r2SCAN+D3(BJ) predicts that AuRhO2 [P63/mmc] has a volume of 12.6 Å³/atom.
PET-OMAD-S+D3(BJ) (machine-learned potential) gives Sb4Sc3BiSe6Te6 [Pm] a volume of 26.2 Å³/atom.
rev-vdW-DF2 gives ordered Hf0.25Zr0.75S2 [R-3m] a volume of 23.1 Å³/atom.
MACE-MPA-0 (machine-learned potential) gives La3Ag2 [Fmmm] a volume of 29.6 Å³/atom.
r2SCAN predicts that Ba2MgAu6Si [R-3m] has a volume of 24.5 Å³/atom.
r2SCAN gives Ni5Cu [P-6m2] (remark: doubtful) a volume of 10.7 Å³/atom.
MACE-MPA-0 (machine-learned potential) gives Mn3Pt2Ni5 [Pmmm] (remark: doubtful: it relaxed to a cell whose proportions differ from the given one's by over 8%) a volume of 12.8 Å³/atom.
Stillinger-Weber (force field) gives Zn4Se2STe [I-42m] a volume of 23.5 Å³/atom.
r2SCAN predicts that Mg2NiAg [P4/mmm] has a volume of 15.9 Å³/atom.
r2SCAN predicts that Pd7GaAs2 [I4/mmm] has a volume of 15.9 Å³/atom.
r2SCAN gives Heusler alloy TiRu2Ge a volume of 13.8 Å³/atom.
r2SCAN predicts that Zr3Co2Au [P4/mmm] has a volume of 17.6 Å³/atom.
SCAN+rVV10 predicts that CdHg3SSe3 [Amm2] has a volume of 27.8 Å³/atom.
MACE-MPA-0+D3(BJ) (machine-learned potential) predicts that KCO2H [Cmcm] has a volume of 14.4 Å³/atom.
r2SCAN gives ZrMoSi [Pnma] a volume of 16.9 Å³/atom.
r2SCAN gives Nb4Pd8TlInGa2 [Fmmm] a volume of 16.2 Å³/atom.
LDA gives Rb2TcCl2Br4 [I4/mmm] a volume of 26.4 Å³/atom.
EAM (force field) predicts that Co4NiAg3 [Cmmm] has a volume of 13.6 Å³/atom.
vdW-DF2 predicts that TiAg2Al [Fm-3m] has a volume of 18.0 Å³/atom.
HSE06 gives BaY2NiO5 [Immm] (remark: not the ground state) a volume of 13.6 Å³/atom. Measurements on it find a volume of 13.63 Å³/atom (294 K, diffraction).
MACE-MPA-0 (machine-learned potential) predicts that AuSeO4 [I-4] has a volume of 16.1 Å³/atom.
r2SCAN+rVV10 gives Y5RhPd4 [P4/mmm] a volume of 20.8 Å³/atom.
r2SCAN+rVV10 predicts that RuSnPb [Ima2] has a volume of 20.4 Å³/atom.
PBEsol predicts that La4Ni6Pt2SiGe7 [I-42m] has a volume of 17.0 Å³/atom.